Calculations on Pb3V2O7 (I4/mmm) with DFT (r2SCAN) yield a mass per unit volume of 9.117 g/cc, a nearest-neighbor distance averaged over all atoms of 2.104 Å, a lattice constant a of 3.828 Å, a cell length c of 20.77 Å and a mean bond length between the V site and its 6 nearest neighbours of 1.930 Å.
With DFT-LDA, we obtain for Sr₂PdHgO₄ (P4/mmm) a ΔE_f of -1.85 eV/atom.
Calculations on Sn2BiNbO6 (Pmm2) with DFT (PBEsol) (remark: doubtful) yield a direction-averaged hole mass m_h (harmonic mean) of 0.755 m_e.
Calculations on a nanosheet of MgH₂O₂ with DFT (PBE) yield a lattice constant a of 3.173 Å and a z_max − z_min of the atomic positions of 4.005 Å.
With SevenNet-0 (machine-learned potential), we obtain for SnGeO₄ (Cmmm) a B_0 of 197 GPa.
Calculations on MgAg2SiS4 (I-4) (+4.5% biaxial strain in the (001) plane) with DFT (PBEsol) yield an E_strain of 13.62 meV/atom and a mean in-plane normal stress in the tension-positive convention of 2.233 GPa.
With DFT (PBE), we obtain for LaBiFe₂O₆ (R3) (-1.5% (112̄0) biaxial strain) a direction-averaged hole mass m_h (harmonic mean) of 2.066 m_e, a maximum site-projected spin moment of 3.674 Bohr magnetons, an E_strain of 3.472 meV/atom and a mean in-plane normal stress in the tension-positive convention of -2.821 GPa.
Calculations on HfSn₄S₁₀ (P3̄m1) with PBE+D3(BJ) yield a CBM effective mass of 0.51 m_e.
With PBE+D3(BJ), we obtain for NaHg₃O₂ (Pmma) a calculated E_gap of 0.00 eV.
With SevenNet-0 (machine-learned potential), we obtain for ZrTi₂ (P6/mmm) (+1.5% (0001) biaxial strain) an average volume per atom of 19.6 Å3/atom.
With DFT-LDA, we obtain for MoCSi (I4mm) (remark: doubtful: it includes the strain energy of another functional's geometry) a ΔE_f of 0.45 eV/atom.
Calculations on RuCu (P3m1) with r2SCAN+rVV10 (remark: doubtful: it includes the strain energy of another functional's geometry) yield a ΔE_f of 0.25 eV/atom.
With PBE+D3(BJ), we obtain for Mo3ReS8 (P-6m2) (-2.4% biaxial strain in the (0001) plane) a calculated E_gap of 0.00 eV.
When Ge (Fd-3m) is measured, the volume is 22.64 Å³/atom (298 K, diffraction). Calculations on Ge-I with rev-vdW-DF2 yield an average volume per atom of 24.2 Å3/atom.
Calculations on Bi₃InSeTe₅ (Cm) with DFT (r2SCAN) yield a ΔE_f of -0.31 eV/atom.
In the lab, InTe (tetragonal, I4/mcm) shows a density of 6.29 g/cm³. Calculations on InTe (R3m) with PBE+D3(BJ) yield a lattice constant a of 4.324 Å, a cell length c of 26.07 Å, a mass per unit volume of 5.722 g/cc, a nearest-neighbor distance averaged over all atoms of 2.825 Å and a minimum nearest-neighbour distance for In of 2.789 Å.
With PET-OMAD-S (machine-learned potential), we obtain for Ba₂CaHf₃O₉ (Amm2) an average volume per atom of 14.1 Å3/atom.
With DFT-LDA, we obtain for galena (PbS) (+0.5% (001) biaxial strain) an E_strain of 0.684 meV/atom and a mean in-plane normal stress in the tension-positive convention of 0.869 GPa.
Calculations on CoPtNi (I4mm) with DFT (r2SCAN) yield a net magnetic moment μ of 1.02 Bohr magnetons per atom.
Calculations on LuSiGeNbO8 (I-4m2) (at 2 GPa) with DFT (PBE) yield an average volume per atom of 11.5 Å3/atom.
With mBJ, we obtain for Pb4SSeTe2 (R3m) (+2% biaxial strain in the (0001) plane) a calculated minimum direct energy gap of 0.873 eV.
Calculations on Zn₈S₅Se₃ (P3m1) (+2% (0001) biaxial strain) with DFT (r2SCAN) yield a calculated E_gap of 2.02 eV.
With PBE+D3(BJ), we obtain for TiPtS2Se2 (P-3m1) a calculated E_gap of 0.00 eV.
Calculations on Ba₂TiPbO₆ (Amm2) with DFT (r2SCAN) yield a lattice constant a of 8.177 Å, a length of lattice vector b of 5.950 Å, a cell length c of 6.007 Å, a mass per unit volume of 7.110 g/cc and a nearest-neighbor distance averaged over all atoms of 2.136 Å.
Experiment gives Mn3Ga (cubic D0_3, Fm-3m) a saturation moment per atom of 0.133 μB (film, 300 K, on V-buffered MgO, possible atomic disorder). With WC, we obtain for cubic Mn₃Ga (Fm3̄m) (remark: not the ground state) a net magnetic moment μ of 0.75 Bohr magnetons per atom.
With DFT (PBE), we obtain for NbAl (C2/m) a calculated E_gap of 0.00 eV.
With PET-OMat-S (machine-learned potential), we obtain for cubic Rb₃Bi an average volume per atom of 47.8 Å3/atom.
Calculations on WO₃ (P4̄2₁m) ([110] axis strained uniaxially by +1%) with DFT (PBEsol) yield an E_strain of 0.684 meV/atom and an axial stress under uniaxial loading (tensile positive) of 1.586 GPa.
In experiments on TiYO3 (orthorhombic perovskite, Pnma), the band gap is 1.0 eV (Mott gap). With DFT (PBE), we obtain for TiYO₃ (P3m1) a calculated E_gap of 0.00 eV.
With PET-OMAD-S (machine-learned potential), we obtain for MoZrC₂ (P3m1) an average volume per atom of 13.2 Å3/atom.
With SevenNet-0 (machine-learned potential), we obtain for MnFePtNi₅ (Immm) ([001] axis strained uniaxially by +1%) an average volume per atom of 11.9 Å3/atom.
Calculations on SnPtS₄ (C2/m) (+1.5% (001) biaxial strain) with GLLB-SC yield a calculated minimum direct energy gap of 1.641 eV.